Within GGA-PBEsol, monoclinic Al2Ga2S7Sr2Te (Cm, No. 8) is found to have a low-frequency dielectric constant of 10.0.
Within GGA-PBEsol, FrKF2 (R-3m) (-3.6% biaxial strain in the (0001) plane) is found to have a low-frequency dielectric constant of 8.3.
Within GGA-PBEsol, orthorhombic PdRb2S2 (Immm, No. 71) is found to have a low-frequency dielectric constant of 9.3.
Within r²SCAN, BaO4IBr (Aea2) is found to have a low-frequency dielectric constant of 6.7.
Within GGA-PBEsol, orthorhombic H2I4NaRb (I222, No. 23) is found to have a low-frequency dielectric constant of 8.0.
ZnSiS3 (R-3) was studied in r²SCAN, where its low-frequency dielectric constant equals 12.0.
Within SG4, tetragonal H2LaO2Y (P-4m2, No. 115) (1/1 superlattice) is found to have a low-frequency dielectric constant of 17.1.
orthorhombic Ag2S2Se2SiZn (Fmm2, No. 42) was studied in GGA-PBEsol (remark: doubtful), where its low-frequency dielectric constant equals 10.7.
Rb2TeO2F4 (I4/m) (-2.4% uniaxial strain along [001]) was studied in r²SCAN, where its low-frequency dielectric constant equals 5.0.
Within GAM, tetragonal Li3O4V (I-42m, No. 121) is found to have a low-frequency dielectric constant of 7.2. As measured, Li3O4V (Pmn21) has a static permittivity of 6.65 (powder, microwave dielectric measurement).
cubic AsRhZr (F-43m, No. 216) was studied in GGA-PBEsol, where its low-frequency dielectric constant equals 22.7.
Within r²SCAN, FrCs2ScF6 (I4/m) is found to have a low-frequency dielectric constant of 9.2.
monoclinic Ge2InO7Y (C2, No. 5) (biaxially strained by -1% in the (001) plane) was studied in r²SCAN, where its low-frequency dielectric constant equals 10.8.
Within r2SCAN+D3(BJ)-ATM, hexagonal CdS (+2% axial strain in the [0001] direction) is found to have a low-frequency dielectric constant of 8.8. In experiments on unstrained CdS (P63mc), the static permittivity is 8.9 (300 K).
Within r²SCAN, rhombohedral AlGa2N5Sc2 (R3m, No. 160) (external pressure of 3 GPa) is found to have a low-frequency dielectric constant of 42.9.
Within GGA-PBEsol, tetragonal CaCl2I2Rb2 (I4/mmm, No. 139) (biaxially strained by -1% in the (001) plane) is found to have a low-frequency dielectric constant of 7.9.